First-principles data

Formula	Space group	Case	Theory	Remark	Theoretical VBM–CBM gap [eV]	observed
Ga5N2As3	R3m, rhombohedral	at 12 GPa	HSE06 hybrid DFT	-	0.00	-
MoN	P6_3/mmc, hexagonal	at 6 GPa	HSE06 hybrid DFT	-	0.00	MoN (hexagonal, ordered, P63mc) at ambient pressure: band gap = 0 eV (a metal, no gap)
ScIrPdIn	I-4m2, tetragonal	-	r2SCAN meta-GGA	-	0.00	-
K2Li2TiSe4	C222, orthorhombic	applied [100]–[001] shear of +2.25%	B3LYP	-	3.08	-
Be2SbN3	Cmc2_1, orthorhombic	-	HSE06 hybrid DFT	-	3.15	-
Hf2SiO	P6_3/mmc, hexagonal	+1.5% (0001) biaxial strain, out-of-plane dimension fixed	WC	-	0.00	-
Zr2TaNbGe2	Immm, orthorhombic	+3% (001) biaxial strain	HISS	-	0.00	-
wurtzite AlAs	P63mc	+2.4% uniaxial strain along [0001]	GW (G₀W₀@HSE06)	-	2.53	unstrained AlAs (F-43m): band gap = 2.16 eV (approximate)
RbKS5	Cm, monoclinic	fixed RbKSe5 cell	HSE06 hybrid DFT	-	2.26	-
PdPt7Ge2	Cm, monoclinic	-	SCAN+rVV10	-	0.00	-
GeO2	Ibam, orthorhombic	-	DFT (PBEsol)	-	3.19	GeO2 (amorphous): optical gap = 5.63 eV
Cs2NaFeCl6 double perovskite	-	applied [001]–[110] shear of +2.25%	PBEsol+U	-	1.86	Cs2NaFeCl6 (Fm-3m): optical gap = 2.48 eV (at 90 K, by optical absorption, on a single crystal)
Ag2AlBTe3Se	P1	-	DD-r2SCANH	-	2.17	-
Tl2HfBr2I4	C2/m, monoclinic	-	GW (G₀W₀@r2SCAN)	-	3.79	-
Be2CuGaTe4	I-42m, tetragonal	-	DD-r2SCANH	-	1.69	-
In2Ga4NP4As	P1, triclinic	-0.5% (100) biaxial strain	DD-RSH-CAM	-	1.04	-
Ba3SrC8	C2	-	GW (G₀W₀@r2SCAN)	-	4.17	-
PbRuTeO6	P312	at 2.5 GPa	HSE06 hybrid DFT	-	1.73	-
GaAl6As5Bi2	R3m, rhombohedral	-	PBE0+SOC	doubtful: the k-points may have missed a band edge, or a crossing of bands	0.43	-
HZnOF	Pnma, orthorhombic	-	MN12-SX	-	4.58	HZnOF (Pna21): optical gap = 3.6 eV (298 K, direct transition assumed in Tauc analysis, UV-Vis Tauc plot)
La3Au3Bi2SbH3	R3	-	DFT (PBEsol)	-	0.28	-
Al5C3N	P6_3mc, hexagonal	-3% (10-10) biaxial strain	HSE12s	-	1.13	unstrained Al5C3N (alloy, P63/mmc): band gap = 2.2 eV
Cd2OTe	I-42d, tetragonal	+3% (001) biaxial strain, out-of-plane dimension fixed	HSE06 hybrid DFT	doubtful	0.34	-
La4Ga2Si5Ge	C2, monoclinic	-	HSE06 hybrid DFT	-	0.00	-
AgCuHgGeS4	I-4, tetragonal	-	AM05	doubtful: the gap is so narrow that the bands may be crossed or inverted	0.06	-
MoCr5	C2/m, monoclinic	-	HSE06 hybrid DFT	-	0.00	-
InGa2AlAs4	I-42m, tetragonal	-	r2SCAN meta-GGA	-	0.99	-
Zr2CS MAX phase	-	+3% (10-10) biaxial strain	HSE06 hybrid DFT	-	0.00	unstrained Zr2CS (211 MAX phase, hexagonal, P63/mmc): band gap = 0 eV (metallic, no gap)
Pb4ZnS5	I4, tetragonal	-	HSE06 hybrid DFT	-	1.65	-
NbW	P4/nmm, tetragonal	-	DFT (PBEsol)	-	0.00	-
SbNbO4	I41/a	-	HSE06 hybrid DFT	-	2.85	SbNbO4 (Pna21): band gap = 3.12 eV (powder)
Nb2TaMo	Cmm2, orthorhombic	-	DFT (PBEsol)	-	0.00	-